In experiments on unstrained ZnS (F-43m), the volume is 19.09 Å³/atom (diffraction).
Q: What does PBEsol give for zinc-blende ZnS (+2% (001) biaxial strain)?
A: The volume is 19.5 Å³/atom.

Task: estimate the PBE result for ordered KI₀.₂₅Cl₀.₇₅ (space group Pm-3m, no. 221).
Answer: electron effective mass 0.43 m_e

Task: estimate the AM05 result for half-Heusler HfPtGe (uniaxial strain ∥ [001]: +2.4%).
Answer: hole mass (harmonic mean over directions) 0.311 m_e

Q: What does LDA give for Heusler LuNi₂Sn (space group Fm-3m, no. 225)?
A: The density of states within about 0.2 eV of the Fermi level is 0.619 states/eV per atom and the mean Fermi velocity is 4.042 10⁵ m/s.